ordered MnSe0.5Te0.5 (P-6m2) was studied in SevenNet-l3i5 (machine-learned potential), where its formation energy from the elements equals -0.2 eV per atom.

NiPt (Pm-3m) was studied in r2SCAN (remark: doubtful: it includes the strain energy of another functional's geometry), where its formation energy from the elements equals 0.0 eV per atom. Experimentally, NiPt (P4/mmm) has a formation enthalpy of -19 kJ/mol, or -0.096 eV/atom (298 K, calorimetry).

Within PET-OMat-S (machine-learned potential), GaB4As5 (R3m) (remark: doubtful: it includes the strain energy of another functional's geometry) is found to have a formation energy from the elements of 0.1 eV per atom.

Within PBEsol, Sc3InO6 (R3) is found to have a formation energy from the elements of -3.1 eV per atom.

Sr2RuPbO6 (I4/m) was studied in LDA, where its formation energy from the elements equals -2.1 eV per atom.

Within MACE-MPA-0 (machine-learned potential), CrNb3C2N2 (P-6m2) (remark: not the ground state) is found to have a formation energy from the elements of -0.5 eV per atom.

Within PBE+D3(BJ), Ba2CdSnH8 (P4mm) is found to have a formation energy from the elements of -0.2 eV per atom.

Sr2Ca2Fe4Ge3 (Cmcm) was studied in PBE, where its formation energy from the elements equals -0.2 eV per atom.

Zr2Ge2PBr (P4mm) was studied in PBE, where its formation energy from the elements equals -0.8 eV per atom.

ordered Sn0.75Ge0.25O2 (I-42m) was studied in MACE-MPA-0 (machine-learned potential), where its formation energy from the elements equals -1.7 eV per atom.

Within PBE, a nanosheet of ordered Sn0.5Ge0.5Se is found to have a formation energy from the elements of -0.3 eV per atom.

MnFeCo6 (P4/mmm) was studied in BLYP (remark: doubtful: it includes the strain energy of another functional's geometry), where its formation energy from the elements equals 0.1 eV per atom.